{"compound": "trigonal Bi5SbTe6", "space_group": "P3m1", "method": "PBE+D3(BJ)", "E_f [eV/atom]": -0.18}
{"compound": "monoclinic Mg2GeO2S2", "space_group": "Cm", "system": "under biaxial strain of -1.2% in the (001) plane", "method": "GGA-PBEsol", "hole eff. mass (directional harmonic avg.) [m_e]": 0.547, "strain energy per atom [meV per atom]": 2.323, "average in-plane stress (tensile positive) [GPa]": -1.913}
{"compound": "trigonal Sn3Si5", "space_group": "P3m1", "system": "with the lattice vectors of Ge3Si5", "method": "LDA", "DOS within ~0.2 eV of E_F [states/eV per atom]": 0.113}
{"compound": "rhombohedral Sn3Ge7", "space_group": "R3m", "system": "+2.25% biaxial strain in (0001), no Poisson relaxation", "method": "GGA-PBEsol", "calculated band gap [eV]": 0.00}
{"compound": "hexagonal Hg3AsSe4I", "space_group": "P63mc", "system": "under 3 GPa", "experiment": "Hg3AsSe4I (P63mc) at ambient pressure: band gap 2.13 eV (optical absorption)", "method": "GGA-PBEsol", "calculated band gap [eV]": 1.05}
{"compound": "SnSiO4", "space_group": "F-43m", "method": "GGA-PBEsol", "modulus of rigidity (Hill average) [GPa]": 22.01, "VRH Young's modulus [GPa]": 61.91, "elastic stiffness constant C11 [GPa]": 124.5, "elastic stiffness constant C12 [GPa]": 102.5, "elastic stiffness constant C44 [GPa]": 34.97}
{"compound": "orthorhombic WC (tungsten carbide)", "space_group": "Cmcm", "system": "under uniaxial strain of -3.6% in the [100] direction", "method": "GGA-PBEsol", "first-shell C bond distance (max.) [angstrom]": 2.198, "average Poisson strain [%]": 1.430}
{"compound": "orthorhombic MgZnF4", "space_group": "Cmmm", "system": "under biaxial strain of -2.25% in the (001) plane", "method": "PBE+D4", "volume per atom [Å³ per atom]": 11.5}
{"compound": "tetragonal AuTlSe2", "space_group": "I-4m2", "system": "under biaxial strain of -0.5% in the (001) plane", "method": "r²SCAN", "calculated band gap [eV]": 0.00}
{"compound": "orthorhombic Ti2TaHfSi4", "space_group": "Pmmm", "method": "SCAN", "DOS within ~0.2 eV of E_F [states/eV per atom]": 0.501}
{"compound": "HfO2", "space_group": "Pca21", "experiment": "HfO2 (P21/c): shear modulus 109.2 GPa (powder, sonic resonance at room temperature); HfO2 (phase not stated): Young's modulus 220 GPa, Poisson's ratio 0.25 (bulk value)", "method": "GGA-PBE", "modulus of rigidity (Hill average) [GPa]": 109.5, "VRH Young's modulus [GPa]": 278.7, "Poisson's ratio (Voigt–Reuss–Hill average)": 0.273, "polycrystalline P-wave velocity [km s⁻¹]": 5.817, "v_t (polycrystal) [km s⁻¹]": 3.252}
{"compound": "K2AuGaI6", "space_group": "P4/mmm", "method": "GGA-PBE", "remark": "doubtful", "DOS within ~0.2 eV of E_F [states/eV per atom]": 0.127}
{"compound": "rhombohedral Mg4Zn3O7", "space_group": "R-3m", "system": "under biaxial strain of -1.2% in the (0001) plane", "method": "GGA-PBE", "hole eff. mass (directional harmonic avg.) [m_e]": 1.253, "strain energy per atom [meV per atom]": 3.097, "average in-plane stress (tensile positive) [GPa]": -4.256}
{"compound": "rhombohedral Ga3AlO6", "space_group": "R3", "system": "under biaxial strain of -1% in the (0001) plane", "method": "GFN1-xTB (tight binding)", "strain energy per atom [meV per atom]": 1.970, "average in-plane stress (tensile positive) [GPa]": -3.108}
{"compound": "BiSbTe3", "system": "two-dimensional crystal, in-plane strain: +0.75%, biaxial", "method": "GGA-PBEsol", "CBM depth below vacuum [eV]": 4.51}
{"compound": "skutterudite iridium triantimonide", "experiment": "a = 9.25 Å (skutterudite), density 9.35 g/cm³ (skutterudite)", "method": "r²SCAN", "lattice parameter along the a axis [angstrom]": 9.327, "ρ_calc [g/cm³]": 9.127, "average distance from each atom to its closest neighbor [angstrom]": 2.635, "shortest Ir nearest-neighbour distance [angstrom]": 2.635, "first-shell Ir bond distance (max.) [angstrom]": 2.635}
{"compound": "trigonal GaBN2", "space_group": "P3m1", "method": "PET-OMAD-S (machine-learned potential)", "volume per atom [Å³ per atom]": 8.6}
{"compound": "trigonal NbSnS2Se2", "space_group": "P3m1", "system": "under biaxial strain of +0.8% in the (0001) plane", "method": "rev-vdW-DF2", "lattice parameter along the a axis [angstrom]": 3.626, "unit-cell edge length c [angstrom]": 12.12, "ρ_calc [g/cm³]": 5.217, "average distance from each atom to its closest neighbor [angstrom]": 2.590, "shortest S nearest-neighbour distance [angstrom]": 2.522, "first-shell S bond distance (max.) [angstrom]": 2.586}
{"compound": "trigonal BaNa2S2", "space_group": "P-3m1", "method": "GGA-PBEsol", "elastic stiffness constant C13 [GPa]": 25.35, "elastic stiffness constant C33 [GPa]": 57.86, "elastic stiffness constant C44 [GPa]": 24.81, "Poisson's ratio (Voigt–Reuss–Hill average)": 0.257, "polycrystalline P-wave velocity [km s⁻¹]": 4.601, "v_t (polycrystal) [km s⁻¹]": 2.631}
{"compound": "TaNbSe5", "space_group": "Cm", "method": "HSE06@PBE", "calculated band gap [eV]": 1.00}
{"compound": "B20 cobalt monosilicide", "system": "under biaxial strain of -4.5% in the (001) plane", "method": "WC", "volume per atom [Å³ per atom]": 10.1}
{"compound": "CdPbSSe", "space_group": "R3m", "method": "PET-OMAD-S (machine-learned potential)", "E_f [eV/atom]": -0.52}
{"compound": "tetragonal CuSn3O4", "space_group": "P4mm", "system": "under biaxial strain of +3% in the (100) plane", "method": "LDA", "volume per atom [Å³ per atom]": 16.0}
{"compound": "tetragonal KLaTi2O6", "space_group": "P4/mmm", "method": "r2SCAN+rVV10", "remark": "doubtful: it includes the strain energy of another functional's geometry", "E_f [eV/atom]": -3.47}